We ran TASK on SnPtSe4 (C2/m) and found that its calculated widest gap near the Fermi level is 1.002 eV and its calculated gap between filled and empty levels is 1.002 eV.
We ran HSE06 on Pb3Sn2S3Se2 (Cm) (remark: doubtful: the cell's symmetry or starting geometry may have kept it from a lower structure) and found that its calculated widest gap near the Fermi level is 0.348 eV and its calculated gap between filled and empty levels is 0.348 eV.
We ran HSE06 on a neutral Sn vacancy in Sr2PbSnO6 (P21/c) (40-atom cell) and found that its calculated widest gap near the Fermi level is 0.759 eV, its calculated gap between filled and empty levels is 0.511 eV, its net spin moment of the cell is 4 μB and its largest spin moment on one atom is 0.622 μB.
When the Cl_O defect (site 2 of 3) in BaSrPtO₃ (C2/m) (1 out of 18) is calculated with r2SCAN, the calculated widest gap near the Fermi level is 0.600 eV and the calculated gap between filled and empty levels is 0.000 eV.
When InGa5P5As (Cm) is calculated with r2SCAN, the calculated widest gap near the Fermi level is 0.835 eV and the calculated gap between filled and empty levels is 0.835 eV.
We ran rVV10 on SnBi₄S₇ (P3̄m1) and found that its calculated widest gap near the Fermi level is 0.505 eV and its calculated gap between filled and empty levels is 0.505 eV.
We ran HISS on the neutral S_Hg defect in HgZn₂S₂Te (P3m1) (24-atom host supercell) (remark: doubtful: the moment doesn't fit the electron count, so bands are partly filled on this k-mesh) and found that its calculated widest gap near the Fermi level is 0.798 eV, its calculated gap between filled and empty levels is 0.000 eV, its net spin moment of the cell is 1 μB and its largest spin moment on one atom is 0.245 μB.
When the neutral V_S defect in Sb₂OSSe (C2/m) (30-atom host supercell) is calculated with r²SCAN+D4, the calculated widest gap near the Fermi level is 1.006 eV and the calculated gap between filled and empty levels is 1.006 eV.
We ran CAM-B3LYP on the Ti_Cd defect in wurtzite CdS (Ti doping level: 25%) (remark: doubtful) and found that its calculated widest gap near the Fermi level is 3.536 eV and its calculated gap between filled and empty levels is 3.536 eV. As measured, undoped CdS (greenockite, P63mc) has a band gap of 2.4 eV.
When the Ta_Ti defect (site 2 of 2) in Sr₂Ti₃O₈ (C2/m) (1 out of 6) is calculated with RS-DDH, the calculated widest gap near the Fermi level is 3.314 eV, the calculated gap between filled and empty levels is 1.085 eV, the net spin moment of the cell is 1 μB and the largest spin moment on one atom is 0.683 μB.
When S substituting for O (site 1 of 3) in thortveitite-type Ca2As2O7 (C2/m) (1 in 21) is calculated with r²SCANh (remark: doubtful: the cell's symmetry or starting geometry may have kept it from a lower structure), the calculated widest gap near the Fermi level is 3.597 eV and the calculated gap between filled and empty levels is 3.597 eV.
When Mo substituting for Ge in half-Heusler TiPtGe (F-43m) (1 in 8) is calculated with r²SCAN+rVV10, the calculated widest gap near the Fermi level is 0.560 eV and the calculated gap between filled and empty levels is 0.560 eV.
We ran HSE06 on the Nb_Sn defect in α-SnS (1 out of 16) and found that its calculated widest gap near the Fermi level is 0.487 eV, its calculated gap between filled and empty levels is 0.487 eV, its net spin moment of the cell is 3 μB and its largest spin moment on one atom is 1.800 μB. Experimentally, undoped SnS (orthorhombic (GeS-type, Pnma)) has a band gap of 1.16 eV (single crystal, 20 K, x-polarised optical absorption).
We ran HSE06 on the S_O defect (4-fold site) in BaCO₃ (Imm2) (1 out of 18) and found that its calculated widest gap near the Fermi level is 5.386 eV and its calculated gap between filled and empty levels is 5.386 eV.
We ran HLE16 on Rb₂TiBrI₅ (I4mm) and found that its calculated widest gap near the Fermi level is 0.923 eV and its calculated gap between filled and empty levels is 0.923 eV.
When the Au_Ni defect in O1-NiO₂ (P3̄m1) (1 out of 9) is calculated with vdW-DF-cx, the calculated widest gap near the Fermi level is 0.775 eV and the calculated gap between filled and empty levels is 0.000 eV.